Mg5Co6Al in Immm, No. 71 / MACE-MPA-0 (machine-learned potential) / volume: 13.8 Å³ per atom
BeSnSi2As4 in I-4 / PBEsol / volume: 22.1 Å³ per atom
In2PAs in Pm, +0.8% biaxial strain in the (001) plane / GFN1-xTB (tight binding) / volume: 27.5 Å³ per atom
GaScN2 in P-3m1, No. 164 / LDA / volume: 11.8 Å³ per atom
Na2HI in P4/mmm / MS0 / volume: 27.3 Å³ per atom
weberite-type La3NbO7 in Pnma, No. 62 / MACE-MPA-0+D3(BJ) (machine-learned potential) / volume: 15.1 Å³ per atom [experimental value: volume = 14.94 Å³/atom (diffraction)]
CsCl-type strontium monotelluride in Pm-3m, No. 221, at 3 GPa / LDA / volume: 29.5 Å³ per atom
Mg2SiGeO6 in P1, No. 1, +0.75% uniaxial deformation along [001] / r²SCAN / volume: 10.7 Å³ per atom
Hf5Rh in C2/m, No. 12 / r²SCAN / volume: 20.4 Å³ per atom
B2 VRu in Pm-3m, No. 221, at 4 GPa / vdW-DF-cx / volume: 13.1 Å³ per atom [experimental value: VRu (Pm-3m) at ambient pressure: volume = 13.50 Å³/atom (diffraction)]
C6H11NO2 in Pna2_1, No. 33, at 4 GPa / HSE06+D3 (remark: doubtful: the cell isn't fully relaxed) / volume: 6.8 Å³ per atom
Ti4RuAu in P4/mmm, No. 123, +1.2% uniaxial deformation along [001] / PBEsol / volume: 15.7 Å³ per atom
Ta7VAu4 in I4mm, No. 107 / PET-OMat-S (machine-learned potential) / volume: 17.6 Å³ per atom
Mn2CuGa in P4/mmm / PBEsol / volume: 12.4 Å³ per atom
Cd4Cu2S5O in C2/m / MACE-MPA-0 (machine-learned potential) / volume: 18.5 Å³ per atom
In5GaP4Sb2 in Cm, No. 8 / MACE-MPA-0 (machine-learned potential) / volume: 28.5 Å³ per atom
Ge3As2Sb in C2/m, No. 12, (001) in-plane biaxial strain of +1.5% / rev-vdW-DF2 / volume: 25.7 Å³ per atom
Cr4Co8Sn3Si in R-3m, No. 166 / PBEsol / volume: 12.4 Å³ per atom
AuGeSb in P213 / r²SCAN / volume: 22.2 Å³ per atom
Pt3Ni in P4/mmm, No. 123 / MS-B86bl / volume: 13.9 Å³ per atom
TaAsP in P2/c, No. 13, -1.6% uniaxial deformation along [010] / r²SCAN / volume: 16.8 Å³ per atom
C7H11NO4 in P2_1, No. 4, at 1 GPa / HSE06+D3(BJ) / volume: 7.6 Å³ per atom [experimental value: C7H11NO4 (P21) at ambient pressure: volume = 8.09 Å³/atom (100 K, diffraction)]
Cu2SnTe3 in Cmc21, -2% biaxial strain in the (001) plane / PBEsol / volume: 27.4 Å³ per atom
Ba3As2Sb in P-62m, No. 189, (10-10) in-plane biaxial strain of -1.2% / HSE06 / volume: 38.0 Å³ per atom
Cd6S5Se in P31m / PBEsol / volume: 25.1 Å³ per atom
In7Pb5 in Pmm2, +0.75% biaxial strain in the (001) plane / HSE06 / volume: 28.9 Å³ per atom
Ba2PbS3 in P-3m1, No. 164, ordered P-3m1 structure with 17% unlike-atom pairs / r²SCAN / volume: 30.9 Å³ per atom
Fe7Mo6 μ phase / PET-OMat-S (machine-learned potential) / volume: 12.8 Å³ per atom
Al5B2P2As5 in R3m, No. 160, (0001) in-plane biaxial strain of +1% / PBEsol / volume: 19.8 Å³ per atom
CdSn3O4 in I4mm, No. 107, at 6 GPa / HSE06+D3 / volume: 15.1 Å³ per atom
Ba6Ni5S15 in R32, No. 155 / r²SCAN / volume: 22.9 Å³ per atom
TiSb3P in Pm, No. 6 / PET-OMAD-S (machine-learned potential) / volume: 23.2 Å³ per atom